When BN (P63/mmc) is measured, the band gap is 5.95 eV (hexagonal, single crystal, direct). When BN (hexagonal (layered), P63/mmc) is measured, the smallest direct gap is 6.42 eV (film, 300 K, photocurrent excitation spectroscopy). According to QSGW with the vertex, hexagonal boron nitride has a band gap by QSGW with the vertex of 6.84 eV and a least direct gap by QSGW with the vertex of 7.32 eV.
In experiments on MgAl2S4 (Pnma), the band gap is 4.14 eV (single crystal, 300 K, optical energy gap) and the band gap is 4.33 eV (single crystal, 13 K, optical absorption). According to QSGW with the vertex, magnesium thioaluminate (space group I$\bar{4}$) has a band gap by QSGW with the vertex of 5.51 eV and a least direct gap by QSGW with the vertex of 5.53 eV.
According to QSGW with the vertex, gamma-palladous chloride (space group P2$_1$/c) has a band gap by QSGW with the vertex of 2.56 eV and a least direct gap by QSGW with the vertex of 2.93 eV.
Experiment gives HfS2 (P-3m1) a band gap of 1.96 eV (1T octahedral layered). At the QSGW with the vertex level, CdI2-type hafnium(IV) sulfide shows a band gap by QSGW with the vertex of 2.25 eV and a least direct gap by QSGW with the vertex of 3.12 eV.